Simulation summary

- YAl (Pm-3m): GGA-PBEsol bulk modulus 68 GPa
- AgSAsO (P2_1, No. 4), neutral missing silver atom (V_Ag) (site 2 of 2), 32-atom cell: r2SCAN meta-GGA mean outward shift of the defect site's first shell of neighbours -0.186 Å, largest shift of a host atom 0.676 Å
- Mo3HfS4Te2Se2 (Cm, No. 8): HSE06 hybrid DFT computed band gap 0.00 eV
- Zr5S2Se8 (C2/m, No. 12), neutral missing selenium atom (V_Se) (site 4 of 4), 30-atom cell: mTASK (remark: doubtful: the moment doesn't fit the electron count, so bands are partly filled on this k-mesh) net spin moment of the cell 1.705 μB, largest spin moment on one atom 0.424 μB
- Al9MoWTi (Fmm2, No. 42): GAM density of states within about 0.4 eV of the Fermi level 0.383 states/eV per atom
- V4N2PAs (P-6m2, No. 187), chlorine substituting for nitrogen (Cl_N), 1 in 8: DFT-LDA (remark: doubtful: it includes the strain energy of another functional's geometry) substitution energy 3.70 eV
- KH4MnO2Cl3 (P-1, No. 2): DFT-LDA largest spin moment on one atom 4.789 μB
- RuNi6Zn (P4/mmm), neutral Zn vacancy, 32-atom cell: r2SCAN meta-GGA mean outward shift of the defect site's first shell of neighbours -0.061 Å, largest shift of a host atom 0.071 Å
- InGaNAs (Pmm2), neutral Ga vacancy, 32-atom cell: r2SCAN meta-GGA density of states within about 0.4 eV of the Fermi level 0.191 states/eV per atom
- LaMg2Ca (Fm-3m, No. 225), neutral missing magnesium atom (V_Mg), 32-atom cell: MS0 density of states within about 0.4 eV of the Fermi level 0.839 states/eV per atom
- Zn6MgSe5Te2 (R3m, No. 160), iron substituting for zinc (Fe_Zn) (site 2 of 6), 1 in 18: MACE-MPA-0 (machine-learned potential) substitution energy 1.48 eV
- Ag5Au3 (I-4m2, No. 119), (100) surface plane, 6.1 Å film: HISS density of states within about 0.2 eV of the Fermi level 0.293 states/eV per atom
- AcNa2RbI6 (R3, No. 146), titanium substituting for actinium (Ti_Ac), 1 in 4: r2SCAN meta-GGA lattice constant a 8.262 Å, lattice constant c 22.62 Å, mean distance from the doped site to its 6 nearest neighbours 2.862 Å, change in volume per atom -2.699 %
- Sn2ZnPt9 (P4/mmm, No. 123), lead substituting for tin (Pb_Sn), 1 in 8: optB88-vdW density of states within about 0.4 eV of the Fermi level 0.544 states/eV per atom
- V2Ti3N4 (C2/m, No. 12), (001) surface plane, 12.4 Å film: HSE06 hybrid DFT density of states within about 0.2 eV of the Fermi level 0.329 states/eV per atom
- MoW2Te6 (P3m1, No. 156): r2SCAN+rVV10 lattice constant a 3.538 Å, lattice constant c 22.06 Å
- AgLa2F8 (C2/m, No. 12), calcium substituting for lanthanum (Ca_La), 1 in 6: GGA-PBEsol substitution energy 3.92 eV
- NiPdSb (F-43m, No. 216), lead substituting for antimony (Pb_Sb), 1 in 8: HSE06 hybrid DFT (remark: doubtful: it includes the strain energy of another functional's geometry) substitution energy 0.81 eV
- Sc2Te3 (R-3): HSE06 hybrid DFT volume 30.4 Å³/atom; vs observed: Sc2Te3 (Fddd): volume 29.41 Å³/atom (298 K, diffraction)
- CuMgP (P4/nmm, No. 129): WC formation energy -0.46 eV/atom
- cubic Laves phase Ni2Zr: HSE06 hybrid DFT density of states within about 0.4 eV of the Fermi level 0.627 states/eV per atom
- Zn3GeTe2F6 (C2, No. 5), neutral fluorine self-interstitial (F_i), 36-atom cell: HSEsol computed widest gap near the Fermi level 1.753 eV, computed gap between filled and empty levels 1.753 eV, net spin moment of the cell 1 μB, largest spin moment on one atom 0.473 μB
- Ag2ScSr (P4/mmm, No. 123): r2SCAN+SOC density of states within about 0.4 eV of the Fermi level 0.765 states/eV per atom
- GaCu2Mn (Fm-3m, No. 225), (110) surface plane, 8.3 Å film: GGA-PBEsol computed band gap 0.00 eV
- CsTe (Pbam, No. 55), barium substituting for cesium (Ba_Cs), 12.5% Ba: r2SCAN meta-GGA lattice constant a 6.245 Å, lattice constant b 11.72 Å, lattice constant c 4.936 Å, mean distance from the doped site to its 11 nearest neighbours 3.953 Å, change in volume per atom -1.942 %
- Hf4AlC2Te (P-6m2), (11-20) surface, 6.7 Å film: optB88-vdW density of states within about 0.2 eV of the Fermi level 0.668 states/eV per atom
- W4V5 (I4/mmm, No. 139): GGA-PBEsol volume 14.1 Å³/atom
- GaIn2Sc2N5 (Immm, No. 71), neutral fluorine at an interstitial site (F_i), 30-atom cell, from the pure elements: GGA-PBEsol formation energy -0.91 eV
- Cu2Sr2SiGe3 (Pm, No. 6): r2SCAN meta-GGA density of states within about 0.4 eV of the Fermi level 0.309 states/eV per atom
- B2 AlPt (Pm-3m, No. 221): SOGGA bulk modulus 209 GPa
- W2FeLiO8 (C2/c, No. 15), titanium substituting for iron (Ti_Fe), 1 in 4: GGA-PBEsol (remark: not the ground state) net spin moment of the cell 14 μB, largest spin moment on one atom 3.708 μB
- RbNa2Bi (Pmmn): GGA-PBEsol bulk modulus 11 GPa